crystal; space group; case; functional; remark; result; measured
monoclinic Y5SiSe5; C2/m, No. 12; (0 1 0) facet, 8.5 Å slab; PBEsol; -; density of states within about 0.2 eV of the Fermi level 0.325 states/eV per atom; -
D022 Al3Nb; -; (1 0 0) facet, 3.8 Å slab; r²SCAN; -; density of states within about 0.2 eV of the Fermi level 0.855 states/eV per atom; -
HfRu2Si2; I4/mmm; -; r2SCAN+SOC; -; density of states within about 0.2 eV of the Fermi level 0.304 states/eV per atom; -
monoclinic AgFe2S3; P2_1/c, No. 14; (0 0 1) facet, 10.6 Å slab; r²SCAN; -; "density of states within about 0.2 eV of the Fermi level 0.413 states/eV per atom; spin polarisation near the Fermi level 35.23 %; largest spin moment on one atom 2.810 μB"; -
V5Ru6Zn; Cmmm; (010) surface, 6.3 Å film; PBEsol; -; density of states within about 0.2 eV of the Fermi level 1.145 states/eV per atom; -
hexagonal Sn2Ta; P6_422, No. 181; (0001) facet, 7.4 Å slab; PBEsol; -; density of states within about 0.2 eV of the Fermi level 1.140 states/eV per atom; -
Pt3Sn4; C2/m; (001) surface, 10.8 Å film; PBEsol; -; density of states within about 0.2 eV of the Fermi level 0.519 states/eV per atom; -
tetragonal Co3WTi4; P4/mmm, No. 123; -; r²SCAN; -; density of states within about 0.2 eV of the Fermi level 0.902 states/eV per atom; -
InCu5Au6; -; film, in (001) orientation,, approximately 13 Å thick, {110} in cubic notation, with platinum replacing the outermost gold; r²SCAN; -; density of states within about 0.2 eV of the Fermi level 0.340 states/eV per atom; -
hexagonal SnCu2Zr; P6_3/mmc, No. 194; -; PBEsol; -; "density of states within about 0.2 eV of the Fermi level 0.248 states/eV per atom; shear modulus (Hill average) 53.50 GPa; Young's modulus (Hill average) 141.4 GPa; elastic constant C11 209.3 GPa; elastic constant C12 131.2 GPa; elastic constant C13 82.37 GPa"; -
AlAuTa2; -; film, in (110) orientation,, thickness ≈ 8 Å, Sn substituted for the outermost Al; SG4; -; density of states within about 0.2 eV of the Fermi level 0.577 states/eV per atom; -
hexagonal SnCuCa; P-62m, No. 189; (10-10) facet, 12.7 Å slab; HSE06; -; density of states within about 0.2 eV of the Fermi level 0.422 states/eV per atom; -
orthorhombic MoW2Ta; Imm2, No. 44; (0 1 0) facet, 9.0 Å slab; PBEsol; doubtful; density of states within about 0.2 eV of the Fermi level 0.650 states/eV per atom; -
Ca3AuSn3Ge2; P-62m; (10-10) surface, 6.5 Å film; PBEsol; -; density of states within about 0.2 eV of the Fermi level 0.364 states/eV per atom; -
tetragonal CuAuYSi2; I-4m2, No. 119; (1 0 0) facet, 6.1 Å slab; PBEsol; doubtful; density of states within about 0.2 eV of the Fermi level 0.519 states/eV per atom; -
Ca3Zn2Si4; C2/m; -; SOGGA; -; density of states within about 0.2 eV of the Fermi level 0.315 states/eV per atom; -
CsCl-type TlSm; -; (1 1 0) facet, 5.5 Å slab; PBEsol+SOC; -; "density of states within about 0.2 eV of the Fermi level 5.287 states/eV per atom; largest spin moment on one atom 5.565 μB; largest orbital moment on one atom, in size 1.834 μB"; -
rhombohedral Ni2CoRu; R-3m, No. 166; (11-20) facet, 3.8 Å slab; PBEsol; -; "density of states within about 0.2 eV of the Fermi level 1.666 states/eV per atom; spin polarisation near the Fermi level -52.33 %; largest spin moment on one atom 1.947 μB"; -
MgTi4N5; Immm; (001) surface, 14.9 Å film; HISS; -; density of states within about 0.2 eV of the Fermi level 0.252 states/eV per atom; -
hexagonal Al3PtCo2Zr3; P-62m, No. 189; (10-10) facet, 18.0 Å slab; PBEsol; -; density of states within about 0.2 eV of the Fermi level 0.715 states/eV per atom; -
monoclinic Bi4Pt2Rh; C2/m, No. 12; (0 0 1) facet, 6.1 Å slab; MS1; doubtful; density of states within about 0.2 eV of the Fermi level 0.659 states/eV per atom; -
tetragonal InRh2Y3; P4/mmm, No. 123; (1 1 0) facet, 7.2 Å slab; r²SCAN; doubtful; density of states within about 0.2 eV of the Fermi level 0.771 states/eV per atom; -
HfTi2Al2; P4/mbm; (100) surface, 7.4 Å film; r²SCAN; -; density of states within about 0.2 eV of the Fermi level 1.078 states/eV per atom; -
hexagonal In3NiRh2Mg3; P-62m, No. 189; (10-10) facet, 6.5 Å slab; r2SCAN+rVV10; -; density of states within about 0.2 eV of the Fermi level 0.471 states/eV per atom; -
RuNb2; -; film, in (001) orientation,, thickness ≈ 10 Å, Ta substituted for the outermost Nb; PBEsol; -; density of states within about 0.2 eV of the Fermi level 1.392 states/eV per atom; -
Zr2Co2Al; P4/mbm; (100) surface, 3.4 Å film; r²SCAN; -; density of states within about 0.2 eV of the Fermi level 0.618 states/eV per atom; -
rhombohedral Au3Ba4; R-3m, No. 166; (0001) facet, 9.1 Å slab; r²SCAN; -; density of states within about 0.2 eV of the Fermi level 1.096 states/eV per atom; -
Ag2ClF2; Fddd; (001) surface, 9.5 Å film; MS-PBEl; -; density of states within about 0.2 eV of the Fermi level 0.594 states/eV per atom; -
IrB; -; film, in (11-20) orientation,, thickness ≈ 14 Å, Rh substituted for the outermost Ir; PBEsol; -; density of states within about 0.2 eV of the Fermi level 0.475 states/eV per atom; -
orthorhombic Al4Ni2ScCa; Amm2, No. 38; -; HISS; -; density of states within about 0.2 eV of the Fermi level 0.369 states/eV per atom; -
B2 TbMg; -; -; LDA (VWN); -; "density of states within about 0.2 eV of the Fermi level 7.723 states/eV per atom; mean Fermi velocity 0.435 10⁵ m/s; spin polarisation near the Fermi level -85.89 %; largest spin moment on one atom 5.891 μB"; ordered moment = 7.34 μB (for Tb, 4.2 K, neutron diffraction)
monoclinic Ag6YMg5; P2/m, No. 10; (0 0 1) facet, 14.2 Å slab; PBEsol; -; density of states within about 0.2 eV of the Fermi level 0.415 states/eV per atom; -